Computed values

Compound  Symmetry  Case  experimental value  Theory  Computed VBM–CBM gap [eV]
MgZnS2  R3m  on the lattice of MgZnSe2  -  HSE06  2.98
SiTe  Cmc21, no. 36  -3% equibiaxial strain in (010)  unstrained SiTe (amorphous): optical gap 1.24 eV (mobility edge to mobility edge transition, pump-probe reflectivity)  evGW@r²SCAN  1.06
Ta5NbC4  P4/m  -  -  HSE06  0.00
In5AsSb4  I-4, no. 82  -  -  HSE06  0.27
Ta4Nb  R-3m  -  -  HSE06  0.00
SiCO4  C2221, no. 20  -  -  HSE06  8.48
TaZr3C  Pm-3m, no. 221  -  -  HSE06  0.00
WZn3N4  I-42m, no. 121  -  WZn3N4 (Pmn21): band gap 4.0 eV (powder, diffuse reflectance)  SCAN+rVV10  2.43
SnIrTe4  C2/m, no. 12  under uniaxial strain of +3% in the [001] direction  -  HSE06  0.00
Au8Pt2NbTa  C2/m, no. 12  -  -  SG4  0.00
InCl2I  C2/m, no. 12  -  -  GLLB-SC  4.31
As4Se3  R-3m  at 4.5 GPa  -  rVV10  0.00
Sc3InS  Pm-3m  -  -  PBEsol  0.00
hexagonal Mn3Ge  -  under uniaxial strain of -2.25% in the [0001] direction  unstrained Mn3Ge (phase not stated): band gap 0 eV (a metal, no gap)  HISS  0.00
SnZn2SiAs4  I-4, no. 82  -  -  r²SCAN-L  0.75
Al3TaNi2  Cmmm, no. 65  -  -  HISS  0.00
SrGe2Te3  P-3m1, no. 164  -  -  HSE06  1.57
InGaSb2Se2Te4  Pm  -  -  optB88-vdW  0.00
orthorhombic SnS  Pnma, no. 62  -3.6% equibiaxial strain in (010)  unstrained SnS (orthorhombic (GeS-type, Pnma)): band gap 1.16 eV (single crystal, 20 K, x-polarised optical absorption)  HSE06  1.37
Al2BaO4  P6322, no. 182  under uniaxial strain of +3% in the [0001] direction  Al2BaO4 (P63): optical gap 6.5 eV (roughly, at 10 K, by ultraviolet excitation spectroscopy, on a powder)  r2SCAN  4.55
Pd2Nb  Cmcm, no. 63  -  -  HSE06  0.00
GeSnS3Te  P3m1  -1.5% biaxial strain in the (0001) plane  -  HSE06+D3(BJ)  0.00
AlY  Pm-3m, no. 221  -  -  BLYP  0.00
Rb2TlPO4  Imm2  -  -  HSE06  5.08
LiLa2AuO2Te2  P-4m2  +1.5% biaxial strain in the (001) plane  -  HSE06  2.19
CdS  R3m  -  CdS (P63mc): band gap 2.4 eV (295 K)  HSE06  2.17
4H-GaSe  -  under uniaxial strain of +1% in the [11-20] direction  GaSe (P63mc): band gap 2.3 eV (film, 3 layers, 77 K, scanning tunnelling spectroscopy)  HSE06+D3(BJ)  1.77
AgK2SbO4  I-4, no. 82  (001) in-plane biaxial strain of +2%, no out-of-plane cell relaxation  -  HSE06  2.57
MgZn2In2Se6  P1  +2% biaxial strain in the (100) plane, other dimensions held  -  PBEsol+D3(BJ)  0.85
Y2PdSn  Amm2  -  -  r2SCAN  0.00
Al5PtCo4  P4/mmm, no. 123  [110], [001] shear strain component = +3.38%  -  PBEsol+DMFT  0.00
InAlRbCsO4  P2/m, no. 10  -  -  PBEsol  2.51